Calculated properties

Q: What does r2SCAN+rVV10 give for the (001) surface of HgBiAs [C2/m]?
A: The surface energy per unit area is 0.35 J m⁻².

Q: What does PBEsol+DMFT at 600 K with a fixed double counting give for MnFe₂Ga₃ [C2/m, #12] (double counting: fixed, bands: pbesol, kelvin: 600)?
A: The magnetic-ion PDOS normalized to the total DOS at the poorer DMFT gap edge (0 when the gap is absent or determined by a wide band) is 0.00 %.

Q: What does HSE06 give for popovite (Cu₅O₂(AsO₄)₂)?
A: The computed E_g (direct) is 3.29 eV.

Task: estimate the r2SCAN result for TaMoN [P4/nmm, #129].
Answer: shear strain at peak stress 21 % and theoretical shear strength of the (001) planes in the a direction 25.89 GPa

Task: estimate the HSE06 result for fluorite ZrO₂.
Answer: computed E_g (direct) 5.38 eV
As measured, ZrO2 (monoclinic, P21/c) has a smallest direct gap of 5.3 eV (electron energy loss spectroscopy).

Q: What does r2SCAN+rVV10 give for CdBe2Se3 [Fdd2]?
A: The magnetic moment per atom is 0.00 μB per atom.

Task: estimate the PBEsol result for TaCo₃ [R3̄m, #166].
Answer: V/N 11.6 Å^3/atom
In the lab, TaCo3 (R-3m) shows a volume of 12.21 Å³/atom (diffraction).

Q: What does r2SCAN+rVV10 give for LiPF₆ [R3̄, #148]?
A: The shear modulus is 26 GPa and the E-modulus is 61 GPa.